Compound & Functional & Cell length a [Å] & Unit-cell parameter b [Å] & Unit-cell parameter c [Å] & ρ_calc [g/cm³] & Mean distance to the closest neighbouring atom [Å] & Conventional-cell β [degrees] & experimental value \\
\hline
monoclinic Cu2GeS3 & DFT-PBEsol & 6.373 & 11.11 & 6.406 & 4.590 & 2.237 & 109.2 & a = 6.449, b = 11.319, c = 6.428 Å (on the paper's own axes), density = 4.36 g/cm³ \\